Simulation summary

At the DFT (r2SCAN) level, cubic perovskite barium titanium oxide shows a volume of 13 Å³/atom. In experiments on BaTiO3 (Pm-3m), the volume is 13.61 Å³/atom (diffraction).
At the SevenNet-0 (machine-learned potential) level, monoclinic O₄RuTa [P2₁/c] shows a volume of 11 Å³/atom.
According to rVV10, trigonal Ge₂Sc₂Te₅ [P-3m1] has a volume of 30 Å³/atom.
According to revPBE, B2 ruthenium monoaluminide has a volume of 14 Å³/atom. In experiments on RuAl (Pm-3m), the volume is 13.39 Å³/atom (diffraction).
According to PET-OMat-S (machine-learned potential), tetragonal In₂N₇Sc₅ [I4/mmm] has a volume of 12 Å³/atom.
According to DFT (r2SCAN), AgSbS2 [R3m] has a volume of 24 Å³/atom. When AgSbS2 (C2/c) is measured, the volume is 23.17 Å³/atom (diffraction).
At the DFT (r2SCAN) level, orthorhombic BaHf₂O₆Sr [Imm2] (at 20 GPa) shows a volume of 13 Å³/atom.
At the DFT-PBEsol level, ScGaN2 [P4/mmm] (+4.5% biaxial strain in the (001) plane) shows a volume of 11 Å³/atom.